Calculated properties

compound, space group, case, theory, calculated E_g [eV], expt.
Zr2Ti2Cu3, "P6/mmm, no. 191", -, DFT-PBE, 0.00, -
xenotime YPO4, "I41/amd, no. 141", -, DD-r2SCANH with spin-orbit coupling, 9.74, "optical gap 8.55 eV (powder, 7 K, exciton peak in VUV luminescence excitation spectrum)"
CsCu2Cl3, "Cmcm, no. 63", -, DFT-HSE06, 3.69, "CsCu2Cl3 (Cmcm): optical gap 4.33 eV (film, 90 K, optical absorption)"
SrSn2Se4, "Ama2, no. 40", -, DFT-HSE06, 1.98, -
Cu4SI2, "P-3m1, no. 164", -, r2SCAN+D4, 0.32, -
Li2AlO2F, "P63/mmc, no. 194", -, DFT-HSE06, 8.77, -
BiCl3, "Pnma, no. 62", -, DFT-HSE06, 4.29, -
Lu2Sn2O7, Fd-3m, -, DFT-HSE06, 4.42, -
NaCrSe, P4/nmm, -, DFT-HSE06, 0.30, -
Tl2TiO3, "P-1, no. 2", -, DFT-HSE06, 2.34, -
alpha-SnS, Pnma, -, GW (G₀W₀@r2SCAN), 1.29, "band gap 1.08 eV (300 K, optical absorption)"
CaTaO2N, "Pmc21, no. 26", -, DD-r2SCANH with spin-orbit coupling, 3.00, "CaTaO2N (orthorhombic perovskite, Pnma): band gap 2.4 eV (powder, diffuse reflectance)"
NCl3, "P63, no. 173", -, DFT-HSE06, 3.68, -
NaCdP, "Pnma, no. 62", -, HSE06+D3, 1.13, -
chalcopyrite CuAlS2, -, -, DFT-HSE06, 3.16, "band gap 3.5 eV (chalcopyrite, 298 K)"
AgZn2GaTe4, "I-42m, no. 121", -, DD-r2SCANH with spin-orbit coupling, 1.63, -
LaBiO2Te, Cmcm, start: r²SCAN, GW (G₀W₀@r2SCAN), 1.96, -
Li2NiGe3, "P63/mmc, no. 194", -, DFT-r2SCAN, 0.00, -
YCdSn, "P4/nmm, no. 129", -, DFT-r2SCAN, 0.00, -
NaSrAg2As2, P-3m1, -, DFT-r2SCAN, 0.00, -
Pd2HfTl, "Fm-3m, no. 225", -, DFT-r2SCAN, 0.00, -
paraelectric SrBi2Ta2O9, "I4/mmm, no. 139", -, DFT-HSE06, 3.59, SrBi2Ta2O9 (Cmc21): band gap 3.94 eV (photoconductivity)
AlNbN2, P63/mmc, -, r2SCAN+rVV10, 1.07, -
BiSnTe, P4/nmm, -, r2SCAN+rVV10, 0.00, -
SnGe2Te3, "P3m1, no. 156", -, evGW0, 0.67, -
LiCaN, "Pnma, no. 62", -, DFT-HSE06, 2.43, -
Ba(SH)2, "P21/m, no. 11", -, r2SCAN+rVV10, 3.66, -
chalcopyrite ZnSiP2, "I-42d, no. 122", -, HSE06+D3, 1.92, band gap 2.07 eV (experimental pseudodirect gap quoted from Landolt-Börnstein)
TeO3, "Pnma, no. 62", -, DFT-r2SCAN, 1.90, "TeO3 (R-3c): optical gap 3.1 eV (at an unstated temperature, by diffuse reflectance)"
Li2CdOCl2, "Cmc21, no. 36", -, DFT-r2SCAN, 3.62, -
NaSc(SeO3)2, "Pnma, no. 62", -, DFT-r2SCAN, 4.32, "optical gap 5.5 eV (298 K, UV-vis diffuse reflectance)"
YTe2, "P4/nmm, no. 129", -, vdW-DF-cx, 0.00, -